GeSi4C5 (space group I-4) / r2SCAN / magnetic moment per atom: 0.00 μB/atom
Ba2Sr2AsPH2 (space group P2_1/m), (101) surface plane / r2SCAN+rVV10 / surface formation energy: 0.75 J m-2
TlRaO3 (space group Pm-3m) / r2SCAN, at 300 K with vibrations / mean atomic volume at room temperature (r²SCAN, lattice vibrations included): 16.63 Å³ per atom
Ca2Tm3As3TeS (space group Cm) / r2SCAN / formation energy from the elements: -1.84 eV atom⁻¹
germanium telluride (GeTe) (space group P2_13) / r2SCAN+rVV10 / volume per atom: 27.3 Å³ per atom [measured: GeTe (Fm-3m): volume 27.16 Å³/atom (diffraction)]
BaLa2Th(BO3)4 (space group P-1), (110) surface plane / r2SCAN / ionization potential (IP): 5.88 eV
Ba3BiO (space group Pm-3m) / Ziman's formula (on r2SCAN's electron-phonon coupling, with PBEsol's spin-orbit correction) / (1/ρ)(dρ/dT) of the phonon-limited resistivity at room temperature in r2SCAN with any SOC correction: 0.346 % per K
Cu2SeS3 (space group P2_1) / r2SCAN+rVV10, from the optical spectrum / free-carrier plasma frequency ω_p: 4.12 eV
NaSbSe2 (space group C2/c), (110) surface plane / r2SCAN / surface formation energy: 0.20 J m-2
La5Bi2O12 (space group C2/m) / r2SCAN / magnetic moment per atom: 0.00 μB/atom
Al2Ti5N8H2 (space group P-3m1), spin-orbit: if heavy / isotropic Eliashberg theory in r2SCAN / T_c (isotropic Migdal–Eliashberg): 16.9 K
Ni3W4S8Br6 (space group P312) / r2SCAN+rVV10 / volume per atom: 21.2 Å³ per atom
BaTi2SnO6 (space group R3m) / r2SCANh / magnetic moment per atom: 0.00 μB/atom
HfGeTe (space group P4/nmm) / r2SCAN+rVV10 / formation energy from the elements: -0.78 eV atom⁻¹
Rb2GaAlSn4 (space group I-42d) / r2SCAN / density: 5.01 g/cc / E_hull (compound itself excluded from the hull): 72 meV/atom / E_coh: 2.79 eV atom⁻¹
Na9Be3B10O21(BO3) (space group R3) / HSE06 / computed direct band gap: 4.85 eV
SrCaHgGe (space group P4/nmm) / r2SCANh / volume per atom: 27.4 Å³ per atom
Fe2Co7Si3 (space group Immm) / r2SCAN / magnetic moment per atom: 1.25 μB/atom
NdOCl (space group P4/nmm), (001) surface / r2SCAN+rVV10 (remark: 4f levels left out) / ionization potential (IP): 7.50 eV
Na2ZnSnO4 (space group I-4) / r2SCAN+rVV10 / magnetic moment per atom: 0.00 μB/atom
iron antimonate (FeSbO4) (space group I4_1md) / HSE06, on the structure from r2SCAN+U, of the electrons alone, at long wavelengths / birefringence Δn: 0.110 / RI: 2.156
α-PbO2-type germanium dioxide (space group Pbcn) / first-order quasi-harmonic phonons in HSE06 (with r2SCAN's k-mesh correction) / HSE06 volume at room temperature including vibrational effects: 9.18 Å³ per atom / proportion of the positive thermal expansion contribution cancelled by negative-Grüneisen phonons at room temperature in HSE06: 0.00 % / HSE06 a-axis CTE at room temperature: 5.7 ppm/°C / HSE06 linear thermal expansivity parallel to b at room temperature: 6.3 ppm/°C / HSE06 α_c at room temperature: 2.9 ppm/°C / HSE06 minimum directional coefficient of thermal expansion α_min at room temperature: 2.9 ppm/°C [measured: GeO2 (P42/mnm): volume 9.22 Å³/atom (diffraction); GeO2 (phase not stated): linear thermal expansion coefficient 6 10⁻⁶/K (in the basal plane, 300 K); GeO2 (tetragonal, P42/mnm): linear thermal expansion coefficient 1.61 10⁻⁶/K (along c, 300 K)]
AcHO (space group Pnma), (001) surface plane / r2SCAN / surface formation energy: 0.86 J m-2
Ta2W3Si10 (space group I4/mmm), (001) surface plane / r2SCAN / surface formation energy: 2.48 J m-2